In2Al2NSb3 (space group Pmm2)
functional: PET-OMat-S (machine-learned potential)
cell volume per atom: 26.6 Å3/atom

magnesium cadmium oxide Mg3CdO4 (space group P-6m2, no. 187)
functional: SevenNet-l3i5 (machine-learned potential)
cell volume per atom: 12.8 Å3/atom

Mg4STe2Se (space group Pm, no. 6)
functional: vdW-DF-C09
cell volume per atom: 29.2 Å3/atom

Cu3AsSe4 (space group P-43m, no. 215), at 1.5 GPa
functional: DFT-LDA
cell volume per atom: 20.4 Å3/atom

Zn6S5Se (space group P31m)
functional: r²SCAN
cell volume per atom: 20.1 Å3/atom

indium antimonide InSb, +3% biaxial strain in the (001) plane
functional: PET-OMAD-S+D3(BJ) (machine-learned potential)
cell volume per atom: 34.0 Å3/atom
experiment: unstrained InSb (F-43m): volume 33.98 Å³/atom (diffraction)

W-Rh compound WRh3 (space group P6_3/mmc, no. 194)
functional: HSE
cell volume per atom: 13.8 Å3/atom
experiment: volume 14.00 Å³/atom (diffraction)

B2NP (space group Pmc2_1, no. 26)
functional: rSCAN
cell volume per atom: 8.6 Å3/atom

Ti2W2GeSi (space group P4mm, no. 99)
functional: HISS
cell volume per atom: 15.6 Å3/atom

Pd-Au-Sn compound PdAuSn4 (space group P4/mmm, no. 123)
functional: r2SCAN+SOC
cell volume per atom: 23.9 Å3/atom

BaB2PbO6 (space group R-3, no. 148), +1% biaxial strain in the (10-10) plane
functional: GGA-PBEsol
cell volume per atom: 13.8 Å3/atom

Sr4GeSI2 (space group P2/m, no. 10)
functional: TM
cell volume per atom: 34.6 Å3/atom